Calculated properties

DFT-r2SCAN run on Rh2BaGe4S6 in Pbca finished: volume = 20 Å³/atom; vs experiment: volume 19.70 Å³/atom (293 K, diffraction)